Computed values

[DFT (PBE)] GaP in R-3m, +1.5% biaxial strain in the (0001) plane: atomic volume = 22 Å^3/atom [experiment: unstrained GaP (F-43m): volume = 20.24 Å³/atom (diffraction)]
[rSCAN] InSbSeTe2, isolated sheet: conduction band minimum below the vacuum level = 5.0 eV